Computed values

According to PET-MAD-S 1.6 (machine-learned potential), β-Mg3As2 in P-3m1 has a volume per atom of 21.1 Å^3/atom. When Mg3As2 (Pn-3m) is measured, the volume is 22.70 Å³/atom (diffraction).